First-principles data

Calculations on Ti6Al3C2N [P6322, No. 182] ((0001) biaxial strain, ε = -1.5%) with MGGAC yield a density of states within about 0.4 eV of the Fermi level of 0.396 states/eV per atom.
Calculations on Mo3Pt5 [Pmm2, No. 25] with r²SCAN+D3(BJ)+SOC yield a density of states within about 0.2 eV of the Fermi level of 0.822 states/eV per atom.
With DFT-r2SCAN, we obtain for Co3Ag2Cu [C2/m] (on the lattice of Co3Pt2Cu) a density of states within about 0.2 eV of the Fermi level of 0.596 states/eV per atom, a spin polarisation near the Fermi level of -59.47 % and a largest spin moment on one atom of 1.893 μB.
Calculations on ordered WSi1.5Ge0.5 [Amm2, No. 38] with PET-OMAD-S (machine-learned potential) yield a shear modulus (Hill average) of 161.2 GPa, a Young's modulus (Hill average) of 384.5 GPa, a Poisson's ratio (Hill average) of 0.192, a longitudinal speed of sound in a polycrystal of 6.333 km/s, a transverse speed of sound in a polycrystal of 3.909 km/s and an elastic Debye temperature of 535.8 K.
Calculations on NbW2Al [I41/amd, No. 141] with r²SCAN+SOC yield an energy of formation of 0.13 eV/atom.
Calculations on CaF2 [P63/mmc, No. 194] with WC yield a theoretical band gap of 5.90 eV. Experimentally, CaF2 (fluorite, Fm-3m) has a band gap of 12.0 eV.
Calculations on V3CoGaTe8 [R3m, No. 160] with DFT-HSE06 (remark: doubtful: the cell's symmetry or starting geometry may have kept it from a lower structure) yield a net moment of 0.40 μB/atom.
With DFT (LDA), we obtain for Hg2CuTi-type Mn2CoGe ((001) biaxial strain, ε = -1.5%) a density of states within about 0.2 eV of the Fermi level of 0.829 states/eV per atom, a mean Fermi velocity of 1.297 10⁵ m/s, a spin polarisation near the Fermi level of 86.67 %, a largest spin moment on one atom of 2.431 μB, a magnetocrystalline anisotropy (positive for an easy axis) of 0.032 meV/atom and a magnetocrystalline anisotropy per volume (positive for an easy axis) of 0.479 MJ/m³.
With BEEF-vdW, we obtain for Y3Pt2Ni3 [P-62m, No. 189] a volume of 19.0 Å³/atom.
With DFT-HSE06, we obtain for In3GaP3As [Cm, No. 8] a theoretical band gap of 1.13 eV.
Calculations on Cr2Ru3Ga [P4/mmm] with BEEF-vdW (remark: doubtful: it includes the strain energy of another functional's geometry) yield an energy of formation of -0.02 eV/atom.
Calculations on Ni2Cu4Al [R3m, No. 160] ((0001) biaxial strain, ε = -2.4%) with DFT-HSE06 yield a density of states within about 0.2 eV of the Fermi level of 0.278 states/eV per atom and a largest spin moment on one atom of 1.069 μB.
Calculations on Pt3Ag5 [P4/mmm] with vdW-DF-cx (remark: doubtful: it includes the strain energy of another functional's geometry) yield an energy of formation of 0.01 eV/atom.
Calculations on IrCo5 [C2/m] with DFT (LDA) yield a density of states within about 0.2 eV of the Fermi level of 1.506 states/eV per atom, a spin polarisation near the Fermi level of -21.57 % and a largest spin moment on one atom of 1.673 μB.
With HSE06+D3, we obtain for phenanthrene (C14H10) (at a pressure of 1 GPa) a volume of 9.0 Å³/atom. Measurements on C14H10 (P21) at ambient pressure find a volume of 10.09 Å³/atom (diffraction).
With DFT-PBEsol, we obtain for Y2PbC [P63/mmc] a bulk modulus of 80 GPa.
With DFT-r2SCAN, we obtain for Ta6FeAlGa [P-6, No. 174] a lattice constant a of 7.254 Å, a lattice constant c of 3.269 Å, a density of 13.80 g/cm³, a mean distance to the nearest neighbour of 2.613 Å, a shortest distance from Fe to its first shell of neighbours of 2.456 Å and a longest distance from Fe to its first shell of neighbours of 2.456 Å.
Calculations on Lu2GeSe [R-3m, No. 166] (lattice fixed to that of Lu2SiSe) with DFT-PBEsol yield an elastic constant C13 of 55.01 GPa, an elastic constant C33 of 132.1 GPa, an elastic constant C44 of 71.09 GPa, a Poisson's ratio (Hill average) of 0.248, a longitudinal speed of sound in a polycrystal of 3.889 km/s and a transverse speed of sound in a polycrystal of 2.252 km/s.
With optPBE-vdW, we obtain for Y2Fe2In [Cmmm, No. 65] a density of states within about 0.2 eV of the Fermi level of 0.983 states/eV per atom.
With MACE-MPA-0 (machine-learned potential), we obtain for GaAl3P3As [R3m] (on the lattice of GaAl3P3Sb) a shear modulus (Hill average) of 42.94 GPa, a Young's modulus (Hill average) of 107.1 GPa, an elastic constant C11 of 134.3 GPa, an elastic constant C12 of 42.11 GPa, an elastic constant C13 of 34.72 GPa and an elastic constant C33 of 143.2 GPa.
With PET-MAD-S 1.6+D3(BJ) (machine-learned potential), we obtain for MgCd2Zn3S6 [P3m1] (P3m1 order with 29% unlike pairs) an energy relative to the P3m1 order with 14% unlike pairs of 2.764 meV/atom.
With DFT-PBEsol, we obtain for Lu3O [P63/mcm, No. 193] ((10-10) biaxial strain, ε = -1.6%) a density of states within about 0.2 eV of the Fermi level of 0.931 states/eV per atom, an energy relative to the unstrained cell of 5.064 meV/atom and a mean in-plane stress, positive in tension of -2.481 GPa.
With RPA@r²SCAN, we obtain for PbSiN2 [I-42d, No. 122] an energy of formation of -0.36 eV/atom.
Calculations on C4Br4S3 [P-1, No. 2] (lattice fixed to that of C4Cl4S3) with r²SCAN+D3(BJ) yield a lowest optical phonon at the zone centre (negative if imaginary) of 34.28 cm⁻¹.
With HSEsol, we obtain for Pt9AuSn2 [P4/mmm] (+1% biaxial strain in the (001) plane) (remark: doubtful) an energy relative to the unstrained cell of 1.329 meV/atom.
With PET-OMat-S (machine-learned potential), we obtain for Pb3GeO8 [P2, No. 3] a volume of 13.1 Å³/atom.
Calculations on C12H14N4O6Cd [P-1, No. 2] with rVV10 yield a volume of 9.7 Å³/atom.
Calculations on Y2RePt3Si4 [P-4m2] (+1.5% biaxial strain in the (001) plane) with DFT-PBEsol yield a density of states within about 0.2 eV of the Fermi level of 0.371 states/eV per atom, an energy relative to the unstrained cell of 5.863 meV/atom and a mean in-plane stress, positive in tension of 3.726 GPa.
With DFT-r2SCAN, we obtain for Cd4GeSiO8 [P2/m, No. 10] ((010) biaxial strain, ε = +0.8%) a volume of 11.4 Å³/atom.
With DFT-HSE06, we obtain for BeCuGaSe3 [Cc, No. 9] ((001) biaxial strain, ε = +0.5%) a theoretical smallest direct gap of 2.112 eV, an energy relative to the unstrained cell of 0.470 meV/atom and a mean in-plane stress, positive in tension of 0.659 GPa.
Calculations on Sc4ZrAu [P4/mmm, No. 123] with PET-OMat-S (machine-learned potential) yield a volume of 22.9 Å³/atom.
With rev-vdW-DF2, we obtain for CaMnCl4 [P2/m, No. 10] a bulk modulus of 20 GPa.